Simulation summary

Task: estimate the PET-OMAD-S (machine-learned potential) result for Al4HfZrC5 (R3m) (at 4.5 GPa).
Answer: volume per atom 12 Å^3/atom

Task: estimate the SevenNet-l3i5 (machine-learned potential) result for HfZr4O10 (I4/m) (+1% biaxial strain in the (100) plane).
Answer: E_strained − E_unstrained 3.116 meV/atom and average in-plane normal stress (+ tensile, − compressive) 4.427 GPa

Experiment gives unstrained EuTe (NaCl type, Fm-3m) an ordered moment of 6.94 μB (for Eu, extrapolated to 0 K).
Task: estimate the PBEsol result for EuTe (Fm-3m) (-2% uniaxial strain along [111]).
Answer: average Fermi velocity 1.576 10⁵ m/s, maximum spin magnetic moment on a single atom 6.596 μB, E_strained − E_unstrained 1.850 meV/atom and uniaxial stress σ (positive in tension) -0.821 GPa

Experiment gives LaN (Fm-3m) a volume of 18.62 Å³/atom (diffraction).
Task: estimate the PBE result for rock-salt LaN (Fm-3m).
Answer: volume per atom 19 Å^3/atom

Q: What does PET-MAD-S 1.6 (machine-learned potential) give for Sn2Si3CGe4 (R3m)?
A: The lowest zone-center optical phonon frequency (negative if imaginary) is 31.51 1/cm.

Q: What does PET-MAD-S 1.6 (machine-learned potential) give for ordered Cd0.25Hg0.75Se (P-43m)?
A: The lowest zone-center optical phonon frequency (negative if imaginary) is 12.68 1/cm.

Q: What does PBEsol give for CrVP2 (P-3m1) (on the lattice of CrVAs2)?
A: The net spin moment is 0.8 μB per atom.

Task: estimate the PET-MAD-S 1.6 (machine-learned potential) result for ScTaSbP (P-6m2) (+2.4% uniaxial strain along [0001]).
Answer: volume per atom 20 Å^3/atom

Q: What does rVV10 give for ordered Ta0.5Nb0.5N (Imm2)?
A: The ΔHf is -1.2 eV/atom.

Task: estimate the SevenNet-l3i5 (machine-learned potential) result for Ti3NbN4 (P4/mmm) (+1.2% uniaxial strain along [110]).
Answer: volume per atom 10 Å^3/atom

Task: estimate the r2SCAN result for KTaO3 (Pm-3m) (remark: doubtful).
Answer: hole effective mass (harmonic mean over directions) 1.450 m_e

Task: estimate the PBEsol result for RuPt3Ni4Si8 (Pm).
Answer: ΔHf -0.6 eV/atom

Q: What does r²SCAN+rVV10 give for hexagonal BN?
A: The CBM effective mass is 0.54 m_e.

Task: estimate the r²SCAN+D3(BJ) result for In2CuBi (Fm-3m) (at 8 GPa).
Answer: computed bandgap energy 0.0 eV

When MgTiO3 (R-3) is measured, the highest zone-centre phonon is 714 cm⁻¹ (powder, 293 K, Raman spectroscopy).
Q: What does PET-OMat-S (machine-learned potential) give for MgTiO3 (R3m) (remark: without LO-TO splitting)?
A: The ω_max(Γ) is 705 1/cm.

Task: estimate the PBE result for LaNdH6 (R-3m) (-2% uniaxial strain along [11-20]) (remark: doubtful).
Answer: density of states within about 0.2 eV of the Fermi energy 0.169 states/eV per atom and spin polarization near the Fermi level 85.79 %